C10H18Br2N4S2Sn (P-1, triclinic), -1.2% uniaxial strain along [010] by rVV10 (remark: doubtful: the cell's symmetry or starting geometry may have kept it from a lower structure) -> calculated direct gap E_g,dir 3.174 eV
Hf5Mo4 (P-3m1, trigonal) by HISS -> V/N 19.0 Å3/atom
InB5N4P2 (P-6m2, hexagonal) by rSCAN -> N(E) within ~0.4 eV of E_F 0.131 states/eV per atom
Li2TiCl6 (P-31m, trigonal), on the lattice of Li2TiBr6 by r²SCAN+D3(BJ) -> calculated direct gap E_g,dir 2.541 eV
GeNiSi (Pnma, orthorhombic) by r2SCAN -> formation energy per atom -0.07 eV atom⁻¹
Sr2FeO3H (Immm, orthorhombic) by HSE12s -> magnetic moment 0.71 μB per atom
NbGe7C8 (P3m1, trigonal), on the lattice of NbSi7C8 by PBEsol -> optical reflectance for 589 nm light 27.85 %, RI at 589 nm 3.216, extinction coefficient κ (λ = 589 nm) 0.236, RI at 193 nm 3.923, extinction coefficient κ (λ = 193 nm) 1.966
Re3Ir (Pm-3m, cubic) by LDA -> V/N 14.1 Å3/atom
YTiNO2 (I212121, orthorhombic) by HSE06 -> calculated direct gap E_g,dir 2.797 eV, harmonic mean of the directional hole effective masses 0.850 m_0
Ti3Au (Pm-3m, cubic), on the lattice of Ti3Cu by PBEsol -> lowest Γ-point phonon frequency excluding acoustic modes (imaginary reported as negative) 171.4 cm-1
CuInSTe (R3m, rhombohedral) by r2SCAN -> calculated electronic band gap 0.00 eV
NbPtSe3Te (Cm) by HSE06+D3(BJ) (remark: doubtful: it includes the strain energy of another functional's geometry) -> formation energy per atom -0.52 eV atom⁻¹
TiWS3Se (P3m1, trigonal) by r²SCAN+D3(BJ) -> formation energy per atom -1.11 eV atom⁻¹
CaAg2C2O6 (P-3, trigonal) by HSE06 -> calculated direct gap E_g,dir 4.822 eV
Ti4MoC2N3 (R3m, rhombohedral) by PET-OMat-S (machine-learned potential) -> V/N 9.9 Å3/atom
SrPtBr6 (R-3) by MS0 -> formation energy per atom -1.08 eV atom⁻¹
CdGaSbS (R3m), -1.5% biaxial strain in the (11-20) plane by HSE06 -> calculated electronic band gap 0.89 eV
cadmium metastannate (CdSnO3) (Pnma, orthorhombic) by MACE-MPA-0 (machine-learned potential) -> V/N 12.5 Å3/atom
Ba3C (Cmme) by r2SCAN -> N(E) within ~0.2 eV of E_F 1.368 states/eV per atom
Mg2HgZn2Te5 (I-4m2, tetragonal) by revTPSS -> calculated electronic band gap 1.15 eV
Mg3Pb3Se5Te (P3m1, trigonal) by HSE06 -> calculated electronic band gap 1.39 eV
La2MnZnAs2S2 (P-4m2, tetragonal), +0.5% biaxial strain in the (100) plane by MACE-MPA-0 (machine-learned potential) -> strain energy 0.275 meV per atom, mean in-plane stress σ_∥ (positive = tensile) 0.383 GPa
C12H10P2Te2 (P1, triclinic), at 2 GPa by rVV10 -> conduction-band effective mass 2.05 m_0
TiCo4Ge3 (I4/mmm) by PET-OMat-S (machine-learned potential) -> bulk modulus K 158 GPa
manganese trifluoride (MnF3) (C2/c, monoclinic), spins up-down-up-down by PBEsol -> magnetic moment 0.00 μB per atom
ScCoBC (Pm, monoclinic), Pm order with 100% unlike pairs by r²SCAN+rVV10 -> V/N 10.9 Å3/atom
Sr2AuAl (R3m, rhombohedral) by MACE-MPA-0 (machine-learned potential) -> bulk modulus K 19 GPa
rhombohedral USrO4 by optB88-vdW (remark: doubtful) -> conduction-band effective mass 3.88 m_0
GeSnO3 (Pm-3m, cubic) by TM -> median ħω of optical transitions 4.505 eV
Ni2CuSn (P4/mmm, tetragonal) by HSE06 -> N(E) within ~0.2 eV of E_F 0.309 states/eV per atom, average v_F 8.395 10⁵ m/s
Ba3Sn5 (Cmcm, orthorhombic) by PBEsol+D3 -> V/N 33.1 Å3/atom [measured: volume 34.51 Å³/atom (diffraction)]
SnPtS2Te2 (Imm2), +1% uniaxial strain along [010] by PET-OMAD-S (machine-learned potential) -> V/N 25.6 Å3/atom